First-principles data

With r2SCAN, we obtain for cubic CaPd3 (Pm-3m, No. 221) a V/N of 17.1 Å3/atom.
With r2SCANh, we obtain for tetragonal Cs2K2O5Te (P4_2/mnm, No. 136) a V/N of 20.1 Å3/atom. When Cs2K2O5Te (P42/mnm) is measured, the volume is 20.13 Å³/atom (diffraction).